DFT results

When nickel at the cobalt position (Ni_Co) (site 1 of 2) in hexagonal Co2Li (P6_3/mmc, hexagonal) (Ni doping level: 4.17%) is calculated with GGA-PBEsol, the length of lattice vector a is 4.658 Å, the lattice parameter c is 7.582 Å, the average distance from the dopant site to its 6 nearest neighbors is 2.359 Å and the relative variation of the volume per atom is -0.018 %.
We ran r²SCAN on orthorhombic BaBr2 (Pnma) and found that its length of lattice vector a is 8.318 Å, its cell parameter along the b axis is 4.987 Å, its lattice parameter c is 9.980 Å, its density is 4.767 g cm⁻³, its mean nearest-neighbor separation is 3.290 Å and its shortest interatomic distance is 3.237 Å. Experimentally, it has a = 8.276, b = 4.956, c = 9.919 Å (diffraction, on the paper's own axes) and a density of 4781 kg/m³ (297 K).
We ran GGA-PBE on a 2D sheet of S2Sn and found that its length of lattice vector a is 3.694 Å and its z_max − z_min of the atomic positions is 2.956 Å.
When chalcopyrite AgGaS2 (I-42d) is calculated with LDA, the length of lattice vector a is 5.592 Å and the lattice parameter c is 10.50 Å. When it is measured, a = 5.74, c = 10.27 Å (experiment).
When monoclinic ordered Sn0.5Si0.5O2 (P2_1, monoclinic) is calculated with GGA-PBE, the length of lattice vector a is 5.290 Å, the cell parameter along the b axis is 4.914 Å and the lattice parameter c is 7.734 Å.
When Ir substituting for Pt in PtIn2 (Fm-3m) (1 in 8) is calculated with r²SCAN, the length of lattice vector a is 6.405 Å, the average distance from the dopant site to its 8 nearest neighbors is 2.746 Å and the relative variation of the volume per atom is -0.288 %.
When rutile (O2Ti) is calculated with r²SCAN, the length of lattice vector a is 4.597 Å, the lattice parameter c is 2.954 Å, the density is 4.250 g cm⁻³, the mean nearest-neighbor separation is 1.948 Å and the shortest interatomic distance is 1.948 Å. Experimentally, O2Ti (P42/mnm) has a = 4.584, c = 2.953 Å (rutile) and a density of 4.2 g/cm³ (rutile).
When HfTi2N3 (P2/m) is calculated with GGA-PBE, the length of lattice vector a is 5.349 Å, the cell parameter along the b axis is 3.091 Å, the lattice parameter c is 7.550 Å and the cell angle beta (conventional cell) is 90.09 °.
When Sb substituting for Si in WSiC2 (P63mc) (1 in 8) is calculated with GGA-PBEsol, the length of lattice vector a is 3.107 Å, the lattice parameter c is 11.33 Å, the average distance from the dopant site to its 4 nearest neighbors is 2.108 Å and the relative variation of the volume per atom is 2.342 %.
We ran GGA-PBEsol on Mg substituting for Al in diaspore (HAlO2) (Pnma) (12.5% Mg) and found that its length of lattice vector a is 9.502 Å, its cell parameter along the b axis is 2.876 Å, its lattice parameter c is 4.375 Å, its average distance from the dopant site to its 6 nearest neighbors is 2.037 Å and its relative variation of the volume per atom is 2.298 %.
When AuCu3-type In3Y is calculated with GGA-PBE, the length of lattice vector a is 4.654 Å, the density is 7.139 g cm⁻³, the mean nearest-neighbor separation is 3.291 Å and the shortest interatomic distance is 3.291 Å. In the lab, it shows a = 4.592 Å (experimental value quoted from Havinga et al. 1970).
When monoclinic O2PbSn (P2_1/m, monoclinic) is calculated with rev-vdW-DF2, the length of lattice vector a is 6.192 Å, the cell parameter along the b axis is 4.077 Å, the lattice parameter c is 6.319 Å, the density is 7.740 g cm⁻³, the mean nearest-neighbor separation is 2.211 Å and the cell angle beta (conventional cell) is 105.7 °.
We ran LDA on iron at the copper position (Fe_Cu) (next to 2 Ag, 6 Cu and 4 Sn) in monoclinic AgCu2Sn (P2_1/m, monoclinic) (Fe doping level: 25%) and found that its length of lattice vector a is 4.772 Å, its cell parameter along the b axis is 4.312 Å, its lattice parameter c is 5.703 Å, its average distance from the dopant site to its 12 nearest neighbors is 2.695 Å and its relative variation of the volume per atom is -0.856 %.
We ran GGA-PBE on α-CoO4S and found that its length of lattice vector a is 5.244 Å, its cell parameter along the b axis is 7.991 Å and its lattice parameter c is 6.665 Å. Experimentally, CoO4S (Cmcm) has a = 5.198 Å (298 K, powder X-ray diffraction, on the paper's own axes).
We ran PBE+D3(BJ) on trigonal BiTe (P-3m1, trigonal) and found that its length of lattice vector a is 4.427 Å and its lattice parameter c is 23.80 Å. Experimentally, it has a = 6.47 Å (298 K).
When cadmium at the copper position (Cd_Cu) in orthorhombic CuNaSe (Cmme, orthorhombic) (+0.8% biaxial strain in the (110) plane, 1/8 doping) is calculated with GGA-PBE, the length of lattice vector a is 5.935 Å, the cell parameter along the b axis is 5.853 Å, the lattice parameter c is 6.953 Å, the average distance from the dopant site to its 12 nearest neighbors is 2.987 Å and the relative variation of the volume per atom is 3.141 %.